{"compound": "ZrSn2S6", "space_group": "P-3m1", "system": "Ta substituting for Zr, 1 in 4", "method": "DFT-LDA", "theoretical maximum gap around the Fermi energy [eV]": 0.375, "theoretical occupied-unoccupied gap [eV]": 0.000}
{"compound": "La2SOTe", "space_group": "I-4m2", "method": "HSE06+D3(BJ)", "theoretical band gap Eg [eV]": 2.44}
{"compound": "bismuth antimonide", "space_group": "R3m", "system": "(11-20) slab, 6.7 Å thick", "method": "PET-OMAD-S (machine-learned potential)", "surface formation energy [J m-2]": 0.59}
{"compound": "CdCoAs", "space_group": "P4/nmm", "system": "neutral arsenic self-interstitial, relative to the pure elements, supercell of 24 atoms", "method": "optB88-vdW", "remark": "doubtful: it includes the strain energy of another functional's geometry", "formation energy [eV]": 3.22}
{"compound": "TaAs2", "space_group": "C2/m", "method": "GGA-PBEsol", "cell volume per atom [Å³/atom]": 17.7}
{"compound": "copper indium oxide", "space_group": "P63/mmc", "system": "oxygen-site nitrogen, x_N = 25%", "method": "DFT-LDA", "remark": "doubtful: the moment doesn't fit the electron count, so bands are partly filled on this k-mesh", "total magnetic moment per cell [μB]": 0.638, "largest local magnetic moment (spin contribution) [μB]": 0.251}
{"compound": "TaCrS4", "space_group": "P-6m2", "system": "chromium-site manganese, sublattice concentration 1/4", "method": "rev-vdW-DF2", "a [Å]": 3.201, "lattice constant c [Å]": 11.99, "average distance from the dopant site to its 6 nearest neighbors [Å]": 2.314, "per-atom volume change ΔV/V0 [%]": 0.150}
{"compound": "nickel monoaluminide", "space_group": "R-3m", "method": "PET-OMat-S (machine-learned potential)", "cell volume per atom [Å³/atom]": 12.6, "lab value": "NiAl (Pm-3m): volume = 11.96 Å³/atom (diffraction)"}